Computed values

DFT (PBEsol) run on cubic strontium hydride fluoride (F4̄3m), -1.5% (001) biaxial strain finished: volume per atom = 15.7 A^3/atom
DFT (r2SCAN) run on h-boron nitride, -2.4% (0001) biaxial strain finished: CBM effective mass = 0.55 mₑ
DFT (PBEsol) run on orthorhombic Pd₂RuTiSi₈ (Cmmm), at 12 GPa finished: computed E_g = 0.00 eV
rev-vdW-DF2 run on Bi3SbTe6, sheet, +2% uniaxial strain along a shortest lattice vector (remark: doubtful) finished: E_vac − E_VBM = 5.44 eV
DFT (PBEsol) run on PbMgSSe (P3m1) finished: hole conductivity effective mass (directional harmonic mean) = 3.237 mₑ
GFN1-xTB (tight binding) run on monoclinic ZrGeSi₄N₈ (Pm), +3% strain applied along the [001] axis finished: volume per atom = 12.2 A^3/atom
GW (G₀W₀@PBE) run on SnO2 (I41/amd), on the lattice of TiO2 finished: computed minimum direct band gap = 6.790 eV; vs observed: unstrained SnO2 (P42/mnm): band gap = 3.6 eV (300 K, optical)
DFT (PBEsol) run on orthorhombic NiCoRuSi₆ (Imm2) finished: volume per atom = 13.4 A^3/atom
HSE06@PBE run on tetragonal InBN₂ (P4̄m2), +1.5% [110] uniaxial strain, lateral dimensions fixed finished: computed E_g = 1.72 eV
DFT (r2SCAN) run on aluminum finished: longitudinal acoustic velocity (polycrystalline average) = 7.398 km s⁻¹, v_t (polycrystal) = 4.032 km s⁻¹, Debye temperature derived from elastic moduli = 532.9 K; vs observed: longitudinal speed of sound = 6.42 km/s (298 K), transverse speed of sound = 3.04 km/s (298 K), Debye temperature = 428 K (compiled low-temperature limit)
PET-OMat-S (machine-learned potential) run on orthorhombic ordered Hf₀.₅Zr₁.₅CN (Pmm2) finished: volume per atom = 12.5 A^3/atom
DFT (PBE) run on monoclinic NbTaO₅ (P2₁/m), +3% (001) biaxial strain, out-of-plane dimension fixed finished: strain energy = 37.71 meV per atom, mean in-plane stress (negative in compression) = 13.72 GPa
DFT (LDA) run on In4Se3S (P3m1), -2% biaxial strain in the (0001) plane finished: strain energy = 6.229 meV per atom, mean in-plane stress (negative in compression) = -1.873 GPa
DFT (PBEsol) run on tetragonal Al₄CuNi (P4/mmm) finished: density of states within about 0.2 eV of the Fermi energy = 0.337 states/eV per atom
MACE-MPA-0 (machine-learned potential) run on orthorhombic PdFe₇B₄ (Amm2), at 2.5 GPa finished: volume per atom = 9.3 A^3/atom
PBE+U run on rhombohedral Ni₃Rb₂CsF₉ (R3̄m) finished: lattice parameter a = 6.083 angstrom, lattice parameter c = 22.45 angstrom